According to GGA-PBEsol, MgSi4 (magnesium silicide) in I4/m has a compression modulus of 82 GPa.
According to HSE06 hybrid DFT, Ba2ZnCuP2 (barium zinc copper phosphide) in P-6m2 has a compression modulus of 56 GPa.
At the rVV10 level, Ca2MnI6 (calcium manganese iodide) in P-31m shows a compression modulus of 17 GPa.
At the GGA-PBEsol level, Mg4CdZnSe6 (magnesium cadmium zinc selenide) in P2/m shows a compression modulus of 68 GPa.
At the GGA-PBEsol level, hcp elemental magnesium in P6_3/mmc shows a compression modulus of 38 GPa. In the lab, it shows a bulk modulus of 35.5 GPa (hcp, from elastic constants).
According to PET-OMat-S (machine-learned potential), Cu7Ge (copper germanide) in Fm-3m has a compression modulus of 124 GPa.
According to GGA-PBEsol, GeMgTe2 in R-3m has a compression modulus of 53 GPa.
According to MACE-MPA-0 (machine-learned potential), NiCuTe in P4/nmm has a compression modulus of 68 GPa.
At the GGA-PBEsol level, Mg2In2O5 (magnesium indium oxide) in R3m shows a compression modulus of 136 GPa.
According to GGA-PBEsol, Zr2FeZn in P4/mmm has a compression modulus of 132 GPa.
According to PET-MAD-S 1.6 (machine-learned potential), BaY2O4 in Cmcm has a compression modulus of 115 GPa.
According to MACE-MPA-0+D3(BJ) (machine-learned potential), Hf3S4Se2 in P31m has a compression modulus of 39 GPa.
At the r2SCAN meta-GGA level, the Nb-Ni-Co compound NbNiCo4 in F-43m (remark: doubtful) shows a compression modulus of 202 GPa.
At the PET-OMAD-S+D3(BJ) (machine-learned potential) level, Sn4TiS4Se6 in P3m1 shows a compression modulus of 45 GPa.
At the HSE06 hybrid DFT level, Cs3RbAu2P2 in Pm shows a compression modulus of 18 GPa.
At the GGA-PBEsol level, the Sc-Zr-Co compound ScZrCo4 in F-43m shows a compression modulus of 195 GPa.
According to GGA-PBEsol, Br3ClLi2Zn in Cm has a compression modulus of 15 GPa.
At the GGA-PBEsol level, the Au-Cu-Ag compound AuCu2Ag in Pmmm shows a compression modulus of 154 GPa.
At the GGA-PBEsol level, W2AlInO8 (tungsten aluminum indium oxide) in Cm shows a compression modulus of 222 GPa.
According to GGA-PBEsol, BrCl3KNa2Tl in Pm has a compression modulus of 22 GPa.
According to GGA-PBEsol, SrNiSnGe2 (strontium nickel tin germanide) in I4mm has a compression modulus of 77 GPa.
According to PET-MAD-S 1.6+D3(BJ) (machine-learned potential), YScF6 (yttrium scandium fluoride) in Fm-3m has a compression modulus of 87 GPa.
According to MACE-MPA-0 (machine-learned potential), the Mn-Ni compound MnNi4 in Immm has a compression modulus of 166 GPa.
According to MACE-MPA-0 (machine-learned potential), AsCdPSr2 in P2_1/m has a compression modulus of 42 GPa.